Calculated properties

monoclinic CsSnSb (space group C2/m, No. 12), (110) facet, 8.4 Å thick; HISS; calculated band gap: 0.8 eV
orthorhombic Ti5Ir6Zn (space group Immm, No. 71); DFT-PBEsol; calculated band gap: 0.0 eV
hexagonal ErCuGe (space group P6_3mc, No. 186); DFT-HSE06; calculated band gap: 0.0 eV
Y3Zn2Ga, (110)-oriented film, thickness of about 8 Å, with substitution of the outermost Ga by Sn; HSEsol; calculated band gap: 0.0 eV
tetragonal Pt4Ag (space group I4/m, No. 87); DFT-PBEsol; calculated band gap: 0.0 eV
trigonal HgZn2Se2Te (space group P3m1, No. 156); DFT-PBEsol; calculated band gap: 0.0 eV
YbNi4As2 (space group P42/mnm), (001) surface, 9.2 Å film; DFT-r2SCAN; calculated band gap: 0.0 eV; vs observed: bulk YbNi4As2 (P42/mnm): band gap = 0 eV (a metal, no gap)
monoclinic Mg2Pd2In3 (space group C2/m, No. 12); r²SCAN+SOC; calculated band gap: 0.0 eV